First-principles data

TaCu5 (space group P4/mmm) / EAM (force field) / volume 12.7 Å³ per atom
KRhSe2 (space group R-3m) / PET-OMAD-S (machine-learned potential) (remark: without LO-TO splitting) / highest optical phonon frequency at Γ 228 1/cm
zinc silicon nitride (space group R3m), shear strain of +6.75% between the [1-100] and [0001] directions / DD-r2SCANH / computed direct band gap 2.344 eV
Ge3Se4O2 (space group P1), +2.4% (010) biaxial strain / DFT (PBEsol) / wavenumber of the lowest-lying optical phonon at the Brillouin zone centre (negative if imaginary) 44.86 1/cm / mean electronic dielectric constant ε_∞ 7.990 / zero-frequency electronic refractive index (directional average) 2.827
KRb2TeF (space group P4/mmm) / r2SCAN meta-GGA / K_0 21 GPa
Mg2ZnSSe2 (space group P3m1) / r2SCAN+rVV10+SOC / computed band gap E_g 2.45 eV
Mo2SnP (space group Pmn2_1) / HSE06 hybrid DFT / volume 16.6 Å³ per atom
TaVSi (space group Imma) / DFT (PBEsol) / longitudinal sound velocity v_l (polycrystalline) 5.978 km/s / isotropic aggregate V_S 3.262 km/s / elastic-constant Debye temperature T_D 448.9 K
Au2Ni2SnSb (space group I4mm) / r2SCAN meta-GGA / density 11.85 g/cm3 / average nearest-neighbor distance ⟨d_NN⟩ 2.667 angstrom / length of lattice vector a 4.138 angstrom / length of lattice vector c 12.30 angstrom / average of the 12 shortest interatomic distances from the Ni site 2.757 angstrom
Mg3Rh3In (space group R-3m) / DFT (PBEsol) / E_form -0.44 eV/atom
YNi3Cu2 (space group P6/mmm) / DFT-LDA / volume 13.0 Å³ per atom
RuAl7 (space group Cmmm) / DFT (PBEsol) / volume 15.0 Å³ per atom
ScRhAu4 (space group C2/m) / HSE06 hybrid DFT / computed band gap E_g 0.00 eV
La2RhSe (space group R-3m) / HSE06 hybrid DFT / D(E) averaged from about 0.2 eV below to about 0.2 eV above E_F 0.539 states/eV per atom / mean Fermi velocity ⟨v_F⟩ 4.803 10⁵ m/s
YPdHgGe2 (space group I-4m2), cell parameters taken from YPdZnGe2 / HSE06 hybrid DFT (remark: without LO-TO splitting) / highest optical phonon frequency at Γ 336 1/cm
KAgF2 (space group R-3m) / r2SCAN meta-GGA / density 3.647 g/cm3 / average nearest-neighbor distance ⟨d_NN⟩ 2.176 angstrom / length of lattice vector a 3.745 angstrom / length of lattice vector c 20.80 angstrom / average of the 6 shortest interatomic distances from the K site 2.592 angstrom
Mg2Ge4TeS2Se3 (space group Cm) / DFT (PBEsol) (remark: doubtful: the cell and its end members may not have kept one structure) / energy of mixing ΔE_mix (reference states: Mg2Ge4S3Se3 and Mg2Ge4Te3Se3, both in space group Cm) 6.629 meV per atom
Heusler ScCu2Ga / HSE06 hybrid DFT (remark: doubtful: it includes the strain energy of another functional's geometry) / E_form -0.43 eV/atom
In2Ga2AsSb3 (space group P3m1) / PET-MAD-S 1.6 (machine-learned potential) / E_form -0.21 eV/atom
bismuthinite (bismuth sulfide), -1.6% [001] uniaxial strain / r2SCAN+D3(BJ)-ATM / computed band gap E_g 1.63 eV [measured: unstrained Bi2S3 (orthorhombic, Pnma): band gap = 1.3 eV]
Ba2MgCrO6 (space group Fm-3m) / DFT-LDA / computed direct band gap 0.590 eV
TaNb2N3 (space group P-62c) / HISS / computed band gap E_g 0.00 eV
post-perovskite MgGeO3 (space group Cmcm) / rigid-ion Morse (force field) / volume 9.4 Å³ per atom [measured: MgGeO3 (C2/c): volume = 10.88 Å³/atom (293 K, diffraction)]
FeRu3Ga12 (space group Amm2), (001)-plane biaxial strain: +3.6%, cell clamped out of plane / HSE06 hybrid DFT / average nearest-neighbor distance ⟨d_NN⟩ 2.470 angstrom / shortest bond length from Ru to its first coordination sphere 2.418 angstrom / longest Ru–neighbour distance in the first coordination sphere 2.987 angstrom